{"compound": "Mo2HfPtSe8", "space_group": "P2/m", "system": "P = 2 GPa", "method": "rev-vdW-DF2", "cell volume per atom [Å³/atom]": 20.9}
{"compound": "Pd2NiSn4", "space_group": "R-3m", "system": "[1-100] axis strained uniaxially by +4.5%", "method": "HISS", "computed Eg [eV]": 0.00}
{"compound": "Ta2Ni", "space_group": "I4/mmm", "observed": "Ta2Ni (I4/mcm): volume = 15.69 Å³/atom (diffraction)", "method": "DFT (r2SCAN)", "cell volume per atom [Å³/atom]": 15.5}
{"compound": "Sn2Cd3Se3Te2", "space_group": "R-3m", "method": "hybrid DFT (HSE06)", "computed Eg [eV]": 0.00}
{"compound": "Co3CuAl2", "space_group": "P3m1", "system": "P = 4.5 GPa", "method": "DFT-PBEsol", "electronic density of states near the Fermi level (within about 0.2 eV) [states/eV per atom]": 0.959, "spin polarisation in the vicinity of the Fermi level [%]": -46.89, "largest local spin magnetic moment μ_spin [μ_B]": 1.314}
{"compound": "Li7Al", "space_group": "P-1", "method": "DFT (r2SCAN)", "bulk modulus B [GPa]": 19}
{"compound": "Nb11W", "space_group": "Immm", "system": "[010] axis strained uniaxially by +1.5%", "method": "DFT-PBEsol", "cell volume per atom [Å³/atom]": 17.4}
{"compound": "Sr3MnFeO7", "space_group": "I4mm", "method": "DFT (r2SCAN)", "unit-cell parameter a [Å]": 3.827, "c lattice constant [Å]": 19.96, "theoretical density [g/cm³]": 5.516, "mean NN distance [Å]": 2.068}
{"compound": "LaHAt2", "space_group": "R3m", "method": "vdW-DF2", "cell volume per atom [Å³/atom]": 35.3}
{"compound": "NiPt2Ge2", "space_group": "P4/mbm", "system": "P = 5 GPa", "method": "DFT-PBEsol", "electronic density of states near the Fermi level (within about 0.2 eV) [states/eV per atom]": 0.226}
{"compound": "CoNi7Si2Ge2", "space_group": "Pm", "system": "-2% biaxial strain in the (010) plane", "method": "PET-OMat-S (machine-learned potential)", "cell volume per atom [Å³/atom]": 11.2}
{"compound": "LiZrNiIn", "space_group": "P4/nmm", "method": "DFT (LDA)", "electronic density of states near the Fermi level (within about 0.2 eV) [states/eV per atom]": 0.514}